Crystal & Space group & expt. & Method & Result \\
\hline
CdSb$_2$O$_6$ & P-31m & - & an independent-particle absorption spectrum (r2SCAN, shifted to HSE06's gap) & electronic permittivity by independent particles 3.63; long-wave birefringence by independent particles 0.062; long-wave refractive index by independent particles 1.90; Abbe number 34.7; spread of the onset of absorption between polarisations 0.32 eV; calculated height of the onset of absorption above the band gap 0.34 eV \\
CuBe2GaS4 & I-4 & - & HSE06 & calculated least direct gap 3.38 eV \\
NaMg$_4$V$_3$O$_{12}$ & I-42d & volume 11.45 Å³/atom (diffraction) & r²SCAN & volume 11.3 Å³ per atom \\
CsNbWO$_6$ & Cc & - & HSE06 & calculated least direct gap 4.74 eV; density 5.95 g/cm³ \\
KAsS2 & Cc & - & r2SCAN+rVV10 & formation energy -0.75 eV per atom \\
BaPbCl$_4$ & P4/mmm & - & r²SCAN & density 4.38 g/cm³; cohesive energy 3.83 eV/atom \\
Ca$_2$InN & Cmcm & Ca2InN (orthorhombic): density 3.915 g/cm³ (single crystal, 160 K, X-ray density from lattice parameters) & r²SCAN & density 3.95 g/cm³; energy above competing phases -21 meV/atom; cohesive energy 3.68 eV/atom; states at Fermi level 0.28 per eV per atom \\
Li3PdSi & R3m & - & PBEsol & phonon-limited resistivity at 300 K 13.2 μΩ cm \\
BaIn$_2$Pb$_2$ & C2/m & - & r2SCAN, for the best-conducting or the mean polarisation & energy of the lowest plasmon for the best-conducting or the mean polarisation 10.28 eV \\
calcium cyanamide (CaCN$_2$) & R-3m & - & r2SCAN+rVV10 & change of the mean refractive index with pressure 6.00 10⁻³ per GPa; largest acousto-optic figure of merit for longitudinal sound 2.47 10⁻¹⁵ s³/kg; largest Brillouin figure n⁷p²/ρv 535.3 10⁻⁹ m² s/kg \\
NaBa$_3$S$_3$Cl & R3m & - & the Bethe-Salpeter equation (on r2SCAN's bands) & binding energy of the lowest singlet exciton by the Bethe-Salpeter equation 0.465 eV; height of the first bright exciton above the lowest singlet 5 meV; total oscillator strength of the first bright exciton 0.18 per nm³; best-polarised oscillator strength of the first bright exciton 0.3 per nm³; height of the lowest singlet exciton above the lowest triplet 41.2 meV \\
Tb2CdTl3 & P3m1 & - & r²SCAN & volume 26.1 Å³ per atom \\
Be$_7$NbO$_9$F & P2 & - & HSE06 & calculated band gap 3.36 eV \\
TiCo$_2$Rh & P4/mmm & - & r²SCAN & density 8.77 g/cm³; energy above competing phases 45 meV/atom; cohesive energy 5.27 eV/atom; states at Fermi level 0.55 per eV per atom \\
Ba$_2$ZrTiO$_6$ & P4mm & - & an optimally tuned hybrid (PBE-based) & tuned share of exact exchange at short range 22.5 %; spread of the Wannier function that it's tuned on 1.48 Å² \\
NbWB$_2$ & Amm2 & - & r²SCAN & formation energy -0.63 eV per atom \\